First-principles data

monoclinic WSeS [Pm, monoclinic]; HSE06; theoretical lowest direct bandgap 2.03 eV; vs expt.: WSeS (alloy, P63/mmc): optical gap 1.77 eV (1 layer, micro-photoluminescence peak)